PrPO4 (praseodymium phosphate) in I41/a, #88, no spin by r²SCAN+rVV10 → atomic volume 12 Å³ per atom [lab value: PrPO4 (P21/c): volume 12.30 Å³/atom (diffraction)]
AlOBr (aluminum oxybromide) in Pmmn, #59 by r²SCAN+D4 → atomic volume 17 Å³ per atom
Pb2CuIn3Se7 (lead copper indium selenide) in Cm, #8 by r2SCAN meta-GGA → atomic volume 26 Å³ per atom
alpha-bismuth monoiodide by r²SCAN+D4 → atomic volume 41 Å³ per atom [lab value: volume 39.31 Å³/atom (diffraction)]
MnAs2 (manganese arsenide) in Pnnm, #58 by DFT (PBE) → atomic volume 16 Å³ per atom
K2CuAlH6 in Fm-3m by r2SCAN meta-GGA → atomic volume 11 Å³ per atom
K2TeI4 in P4/mmm, #123, no spin by r2SCAN meta-GGA → atomic volume 46 Å³ per atom
NaCl-type radium selenide by r²SCAN+rVV10 → atomic volume 39 Å³ per atom
Au-Tl-Bi compound Au3TlBi2 in P-6m2, #187 by r2SCAN meta-GGA → atomic volume 26 Å³ per atom
RbNaSnF6 (rubidium sodium tin fluoride) in Pbcn, #60 by r²SCAN+rVV10 → atomic volume 16 Å³ per atom [lab value: volume 16.30 Å³/atom (diffraction)]
TaMoS4 (tantalum molybdenum sulfide) in Pm, #6 by r²SCAN+rVV10 → atomic volume 19 Å³ per atom
LaVMnB6 (lanthanum vanadium manganese boride) in Imm2, #44 by r2SCAN meta-GGA → atomic volume 10 Å³ per atom
TeI2Br in C2/m, #12 by r²SCAN+D4 → atomic volume 43 Å³ per atom
ScAuGe in F-43m by r2SCAN meta-GGA → atomic volume 20 Å³ per atom [lab value: ScAuGe (P63mc): volume 18.34 Å³/atom (diffraction)]
Hf-Ir compound HfIr in P4/mmm, #123 by r2SCAN meta-GGA → atomic volume 17 Å³ per atom
NaAlSiS4 in I222, #23 by r2SCAN meta-GGA → atomic volume 23 Å³ per atom